[r²SCAN] Mo3CrN4 (space group C2/m), at 15 GPa: net magnetic moment μ = 0.00 Bohr magnetons per atom
[PBEsol] NbLaO4 (space group I41/a), +1.5% (001) biaxial strain: out-of-plane strain normal to (001) = -1.271 %
[PBE0] tetragonal TiSrO3 (space group I4/mcm): calculated bandgap = 4.07 eV [experimental value: band gap = 3.25 eV (perovskite, single crystal, 8 K, time-gated photoluminescence)]
[PBEsol] FeNi (space group C2/m), +0.75% (100) biaxial strain: density of states within about 0.2 eV of the Fermi energy = 0.869 states/eV per atom, mean Fermi speed = 3.039 10⁵ m/s, degree of spin polarisation around EF = -61.74 %, max. atomic spin moment ms = 2.670 μB [experimental value: unstrained Fe0.5Ni0.5 (alloy, Fm-3m): ordered moment = 2.6 μB (for Fe, neutron diffraction and magnetometry)]
[PET-MAD-S 1.6 (machine-learned potential)] Sc2AlN3 (space group P4/mmm): K0 = 207 GPa
[PBE] YScO3 (space group P63/mmc), -1.5% biaxial strain in the (0001) plane: unit-cell edge length a = 3.528 Å, c = 12.56 Å, density ρ = 4.460 g/cm³, average nearest-neighbor distance = 2.109 Å, shortest Y–X distance (X in the first shell) = 2.292 Å, longest Y–neighbour distance in the first coordination sphere = 2.292 Å [experimental value: unstrained YScO3 (perovskite, Pnma): density = 4.931 g/cm³ (from unit-cell volume)]
[r²SCAN] TiHfSr2O6 (space group I4/m) (remark: doubtful): CBM effective mass = 0.84 m_e
[r²SCAN] stannite SnCdCu2S4, -1.2% (001) biaxial strain: average volume per atom = 21.0 A^3/atom
[r²SCAN] K3InCl6 (space group Fm-3m), at 3 GPa: average volume per atom = 28.5 A^3/atom [experimental value: K3InCl6 (P21/c) at ambient pressure: volume = 27.65 Å³/atom (295 K, diffraction)]
[PBE] GaInAsSb (space group Pm): average volume per atom = 29.8 A^3/atom
[PET-OMAD-S+D3(BJ) (machine-learned potential)] Hf4Se7Te (space group Pm): average volume per atom = 23.1 A^3/atom
[PET-OMat-S (machine-learned potential)] Cu2CaSrO4 (space group P4/mmm), -1% (110) biaxial strain: average volume per atom = 12.6 A^3/atom
[PET-OMAD-S (machine-learned potential)] SiC2 (space group P-3m1), +0.5% biaxial strain in the (0001) plane (remark: without LO-TO splitting): top zone-centre optical mode = 1146 cm^-1
[LDA] CdZn5Te6 (space group C222): density ρ = 6.651 g/cm³, average nearest-neighbor distance = 2.646 Å, unit-cell edge length a = 4.215 Å, unit-cell parameter b = 7.437 Å, c = 19.19 Å, d_avg (Zn site to first-shell neighbours) = 2.637 Å
[GW (G₀W₀@PBE)] GeSi2 (space group Imm2), +0.8% (001) biaxial strain: calculated direct band gap = 1.530 eV
[r²SCAN] ZrSeTe, sheet, +1% uniaxial strain in its plane, at right angles to a shortest lattice vector: density of states within about 0.2 eV of the Fermi energy = 0.178 states/eV per atom
[r²SCAN] Ni3Co3Mg2C2 (space group Pmmm): unit-cell edge length a = 3.709 Å, unit-cell parameter b = 3.803 Å, c = 7.521 Å, density ρ = 6.659 g/cm³, average nearest-neighbor distance = 2.024 Å
[PBEsol] CuAuK2O4 (space group Amm2): calculated bandgap = 0.50 eV
[PBEsol] Ti2Hf4SiGeO16 (space group P-4m2): average volume per atom = 11.6 A^3/atom
[LDA] MgGeV2O8 (space group Amm2): ΔEf = -2.27 eV/atom
[PET-OMat-S (machine-learned potential)] MoTiN2 (space group P-3m1) (remark: without LO-TO splitting): top zone-centre optical mode = 563 cm^-1
[r²SCAN] NbAsF (space group Cmmm): calculated bandgap = 0.00 eV
[PBEsol] Sc2InBN4 (space group Cm), +0.75% (010) biaxial strain (remark: without LO-TO splitting): top zone-centre optical mode = 1000 cm^-1
[PBE+D3(BJ)] TiHfS4 (space group P2/m): average volume per atom = 19.8 A^3/atom